cubic BiSc (space group Fm$\bar{3}$m, cubic), 16 GPa by r²SCAN → atomic volume 23 Å3/atom
trigonal Zn$_{2}$MgO$_{3}$ (space group P3m1, trigonal), 2 GPa by HSE06@PBE → calculated direct gap E$_{g}$,dir 2.996 eV; vs experimental value: Zn2MgO3 (alloy, P63mc): band gap 3.99 eV (film, optical transmission)
tetragonal TiRb$_{3}$F$_{7}$ (space group P4/mbm, tetragonal), -0.5% equibiaxial strain in (001) by PBE → calculated direct gap E$_{g}$,dir 3.107 eV
monoclinic ordered PbTe$_{0.5}$S$_{2.5}$ (space group C2/c, monoclinic) by PBE → conduction-band effective mass 0.31 m0
Sr2WO5 (space group Pnma), +3% biaxial strain in the (001) plane, other dimensions held by PBE → average nearest-neighbour interatomic distance 2.074 angstrom, smallest first-neighbour distance of oxygen 1.850 angstrom, first-shell O bond distance (max.) 2.129 angstrom
monoclinic Sn$_{2}$NiCuAg$_{4}$ (space group Pm, monoclinic) by PET-OMat-S (machine-learned potential) → Hill-averaged shear modulus G$_{H}$ 22.18 GPa, isotropic Young's modulus in the Voigt–Reuss–Hill (VRH) scheme 61.05 GPa
2H-WSe$_{2}$ by HSE06@PBE → calculated VBM–CBM gap 1.4 eV; vs experimental value: band gap 1.2 eV (2H)
orthorhombic SnSrO$_{2}$ (space group Cmc2$_{1}$, orthorhombic) by HSE06@PBE → calculated VBM–CBM gap 1.6 eV